Simulation summary

Within PBE, tetragonal RuCoNiSi6 in I4mm, no. 107 is found to have a density of states N(E) averaged over approximately EF ± 0.2 eV of 0.374 states/eV per atom.
Within r²SCAN, an atomically thin sheet of TiSnSe2Te2 is found to have a density of states N(E) averaged over approximately EF ± 0.2 eV of 0.285 states/eV per atom.
monoclinic MoReC2Se2 in P2/m, no. 10 was studied in PBE, where its density of states N(E) averaged over approximately EF ± 0.2 eV equals 0.382 states/eV per atom.
Within r²SCAN, monoclinic WMoGeSi3 in Cm, no. 8 (+3% biaxial strain in the (001) plane) is found to have a density of states N(E) averaged over approximately EF ± 0.2 eV of 0.120 states/eV per atom.
Within PBEsol, Fe3Pb in Fm-3m is found to have a density of states N(E) averaged over approximately EF ± 0.2 eV of 0.864 states/eV per atom, an average Fermi velocity of 3.281 10⁵ m/s, a spin polarisation near the Fermi level of -42.79 % and a maximum site-projected spin moment of 2.602 μB.
Within r²SCAN, cubic IrRu3 in Pm-3m, no. 221 is found to have a density of states N(E) averaged over approximately EF ± 0.2 eV of 0.892 states/eV per atom and an average Fermi velocity of 6.854 10⁵ m/s.
An atomically thin sheet of NbS2 (niobium disulfide) was studied in PBEsol, where its density of states N(E) averaged over approximately EF ± 0.2 eV equals 0.587 states/eV per atom.
tetragonal Hg2STe in P4/mmm, no. 123 (on the lattice of Eu2STe) was studied in r²SCAN, where its density of states N(E) averaged over approximately EF ± 0.2 eV equals 0.607 states/eV per atom and its average Fermi velocity equals 4.761 10⁵ m/s.
orthorhombic ZrSiSe4 in Cmmm, no. 65 was studied in PW91, where its density of states N(E) averaged over approximately EF ± 0.2 eV equals 0.180 states/eV per atom.
trigonal Pb3SiC2 in P3m1, no. 156 was studied in rev-vdW-DF2, where its density of states N(E) averaged over approximately EF ± 0.2 eV equals 0.311 states/eV per atom.
Within WC, rock-salt scandium monoselenide (+2.4% uniaxial strain along [111], other dimensions held) is found to have a density of states N(E) averaged over approximately EF ± 0.2 eV of 0.661 states/eV per atom, an average Fermi velocity of 6.050 10⁵ m/s, a ΔE vs. the undeformed cell of 4.524 meV per atom and a σ (uniaxial, tension positive) of 2.767 GPa.
Within MS2, hexagonal BaVSe3 in P63/mmc (spins alternating (0001) planes) is found to have a density of states N(E) averaged over approximately EF ± 0.2 eV of 1.054 states/eV per atom and a maximum site-projected spin moment of 1.142 μB.
Within WC, rhombohedral SbAs (antimony arsenide) in R3m, no. 160 (+1.5% shear strain between [11-20] and [0001]) is found to have a density of states N(E) averaged over approximately EF ± 0.2 eV of 0.094 states/eV per atom.
trigonal HfTiTe4 in P-3m1, no. 164 was studied in rev-vdW-DF2, where its density of states N(E) averaged over approximately EF ± 0.2 eV equals 0.389 states/eV per atom.
Within PBE, tetragonal Zr2Al in I4/mcm, no. 140 (+1% biaxial strain in the (001) plane) is found to have a density of states N(E) averaged over approximately EF ± 0.2 eV of 1.157 states/eV per atom.
Within PW91, K2NiF4-type distrontium ruthenate is found to have a density of states N(E) averaged over approximately EF ± 0.2 eV of 0.507 states/eV per atom, a spin polarisation near the Fermi level of 9.52 % and a maximum site-projected spin moment of 0.193 μB.
rhombohedral GeSb2SeTe3 in R3m, no. 160 (+0.8% biaxial strain in the (0001) plane) was studied in PBE (remark: doubtful), where its density of states N(E) averaged over approximately EF ± 0.2 eV equals 0.273 states/eV per atom.
Within r²SCAN, hexagonal Ta2NbN3 in P-62m, no. 189 is found to have a density of states N(E) averaged over approximately EF ± 0.2 eV of 0.109 states/eV per atom.
rhombohedral Mo2Ta3N5 in R-3m, no. 166 (at 20 GPa) was studied in PBE (remark: doubtful), where its density of states N(E) averaged over approximately EF ± 0.2 eV equals 0.479 states/eV per atom.
Within AM05, In in Im-3m is found to have a density of states N(E) averaged over approximately EF ± 0.2 eV of 0.462 states/eV per atom, an average Fermi velocity of 15.17 10⁵ m/s, an elastic stiffness c11 of 40.18 GPa, an elastic stiffness c12 of 40.89 GPa and an elastic stiffness c44 of 10.90 GPa.
As measured, MgAg (Pm-3m) has a C11 of 83.8 GPa (single crystal, 300 K, ultrasonic pulse-echo) and a C12 of 59.3 GPa (beta', single crystal, 77 K). B2 MgAg in Pm-3m, no. 221 was studied in PBEsol, where its density of states N(E) averaged over approximately EF ± 0.2 eV equals 0.280 states/eV per atom, its average Fermi velocity equals 12.72 10⁵ m/s, its arithmetic mean of the Voigt and Reuss shear moduli equals 31.84 GPa, its VRH Young's modulus equals 83.42 GPa, its elastic stiffness c11 equals 90.99 GPa and its elastic stiffness c12 equals 64.15 GPa.
Cu3AsSe4 in I-42m was studied in LDA, where its density of states N(E) averaged over approximately EF ± 0.2 eV equals 0.310 states/eV per atom.
Within PBEsol, monoclinic HfZrTi2Si4 in Pm, no. 6 (+3.6% biaxial strain in the (001) plane) is found to have a density of states N(E) averaged over approximately EF ± 0.2 eV of 0.309 states/eV per atom, a ΔE vs. the undeformed cell of 33.88 meV per atom and an average in-plane stress (σxx + σyy)/2 (tensile > 0) of 9.103 GPa.
shandite-type Ni3Tl2S2 was studied in WC, where its density of states N(E) averaged over approximately EF ± 0.2 eV equals 0.606 states/eV per atom.